When InAl2PAs2 (P3m1, #156) (uniaxial strain ε = +1% along [0001]) is calculated with r²SCAN, the computed bandgap is 1.24 eV.
When Pd5AgSe (P4/mmm, #123) is calculated with HSE06, the computed bandgap is 0.00 eV.
We ran LDA on Ca2CuAl7 (P4mm, #99) and found that its computed bandgap is 0.00 eV.
When BaSrMgSb2 (Cmc21, #36) is calculated with HISS, the computed bandgap is 1.30 eV.
We ran HSE06 on InGa3P3Sb (Pm, #6) (sheared by +4.5% between the [010] and [100] axes) and found that its computed bandgap is 0.49 eV.
When HfTa3Nb4 (P4/mmm, #123) is calculated with WC, the computed bandgap is 0.00 eV.
We ran SOGGA on CsRbLi4I6 (C2/m, #12) and found that its computed bandgap is 3.50 eV.
We ran HSE06+D3(BJ) on ZrSe2 (Cmc21) and found that its computed bandgap is 0.74 eV. In experiments on ZrSe2 (P-3m1), the band gap is 1.12 eV (single crystal, optical absorption).